Computed values

crystal  space group  system  functional  remark  result  observed
Al5PSb4  R3m  -  LDA  -  calculated smallest direct gap 0.295 eV  -
In3Al2B2N7  I4mm, tetragonal  -  r2SCAN  -  calculated band gap 0.00 eV  -
LaPtPb2Si  I4mm  +1.2% uniaxial strain along [110]  HSE06  -  density of states within about 0.2 eV of the Fermi level 0.257 states/eV per atom  -
V4WCr3N4  Amm2, orthorhombic  -  WC  -  calculated band gap 0.00 eV  -
MnPtNi4  C2/m, monoclinic  -  PBEsol  -  formation energy -0.10 eV/atom  -
Mg2GeO4  I-42d, tetragonal  in the Mg2SiO4 lattice  B3LYP  -  calculated band gap 5.86 eV  Mg2GeO4 (spinel, Fd-3m): optical gap = 5.1 eV (film, spectroscopic ellipsometry)
GeTe2  I4/mcm  -  r2SCAN-L  -  density of states within about 0.2 eV of the Fermi level 0.207 states/eV per atom  -
monoclinic In2Ge2O7  -  (100) biaxial strain, ε∥ = -3.6%, ε⊥ = 0  LDA  -  energy relative to the unstrained cell 33.91 meV/atom; mean in-plane stress, positive in tension -11.94 GPa  -
HfTiFe3Sb2  R3m, rhombohedral  -  LDA  -  calculated band gap 0.56 eV  -
HfTaMoS6  R3, rhombohedral  -  r2SCAN+rVV10  -  net magnetic moment 0.33 μB/atom  -
Hf2NbMo3  R-3m, rhombohedral  -2% (0001) biaxial strain  PET-MAD-S 1.6 (machine-learned potential)  -  energy relative to the unstrained cell 14.88 meV/atom; mean in-plane stress, positive in tension -6.529 GPa  -
NbSnPtTe6  R3  +2% biaxial strain in the (0001) plane  r2SCAN+rVV10  -  volume 29.7 Å³/atom  -
SbSBr  P3m1, trigonal  -  r2SCAN+D3(BJ)  -  onset of strong absorption (10 per μm) 1.968 eV; reflectance at 589 nm 33.09 %; refractive index at 589 nm 3.628; extinction coefficient at 589 nm 0.519; refractive index at 193 nm 0.946; extinction coefficient at 193 nm 1.936  -
Ni3Co4Ga  P4/mmm, tetragonal  -  PBEsol  -  volume 10.7 Å³/atom  -
In2Ga2S5Se  C2, monoclinic  -  r2SCAN  -  lattice constant a 11.19 Å; lattice constant b 6.436 Å; lattice constant c 6.921 Å; density 4.859 g/cm³; mean distance to the nearest neighbour 2.484 Å; β of the conventional cell 123.4 °  -
Cd3Hg3S2Se4  P3m1  -  Stillinger-Weber (force field)  -  elastic constant C44 23.96 GPa; Poisson's ratio (Hill average) 0.295; longitudinal speed of sound in a polycrystal 3.682 km/s; transverse speed of sound in a polycrystal 1.984 km/s; elastic Debye temperature 220.1 K  -
gamma-TeO2  P212121  +2% uniaxial strain along [001]  SG4  -  volume 15.3 Å³/atom  unstrained TeO2 (P212121): volume = 15.23 Å³/atom (diffraction)
LiAgC2  P-6m2, hexagonal  -  PBEsol  -  calculated band gap 1.11 eV  -
Hf2W2N3  Imm2, orthorhombic  -  MACE-MPA-0 (machine-learned potential)  -  volume 12.2 Å³/atom  -
orthorhombic HgO  -  +0.75% uniaxial strain parallel to [100]  r2SCAN+D3(BJ)  -  energy relative to the unstrained cell 0.256 meV/atom; uniaxial stress, positive in tension 0.692 GPa  -
Al8N2P4SbAs  Fmm2  +3% uniaxial strain along [001]  r2SCAN  -  lattice constant a 7.464 Å; lattice constant b 7.487 Å; lattice constant c 21.39 Å; density 3.137 g/cm³; mean distance to the nearest neighbour 2.255 Å; shortest distance from As to its first shell of neighbours 2.416 Å  -
ZrTi2MoZn2  Cmmm, orthorhombic  uniaxial strain ∥ [001]: +3%, transverse dimensions constant  PBEsol  -  density of states within about 0.2 eV of the Fermi level 0.900 states/eV per atom; energy relative to the unstrained cell 8.382 meV/atom; uniaxial stress, positive in tension 5.190 GPa  -
Pd2CuSn4  R-3m, rhombohedral  +1% (11-20) biaxial strain  PBEsol  -  calculated band gap 0.00 eV  -
La2NiCdO6  R-3  -  rSCAN  doubtful: it includes the strain energy of another functional's geometry  formation energy -2.45 eV/atom  -
K4TiVF10  C2/m, monoclinic  -  PBEsol  -  formation energy -3.03 eV/atom  -
YSc2Te3  P-3m1  -  LDA  -  calculated band gap 0.00 eV  -
η2-AlCu  C2/m  +2.25% biaxial strain in the (001) plane  r2SCAN  -  density of states within about 0.2 eV of the Fermi level 0.198 states/eV per atom; mean in-plane stress, positive in tension 5.174 GPa  -
Ge6SnSe8  R-3, rhombohedral  -  r2SCAN+rVV10  -  formation energy -0.20 eV/atom  -
AgCuAl2S4  I-42m  at 10 GPa  HSE06  -  calculated band gap 3.05 eV  -
Sn4GeSi3  Cm, monoclinic  +0.8% (001) biaxial strain  SevenNet-0 (machine-learned potential)  -  volume 28.2 Å³/atom  -
UAgP2  I4/mmm, tetragonal  -  PET-OMat-S (machine-learned potential)  -  lowest optical phonon at the zone centre (negative if imaginary) 60.66 cm⁻¹  -
C5H13Cl3N2Zn  P21  -  r2SCAN+D3(BJ)  doubtful: the cell isn't fully relaxed  mean electron effective mass 1.15 m_e  -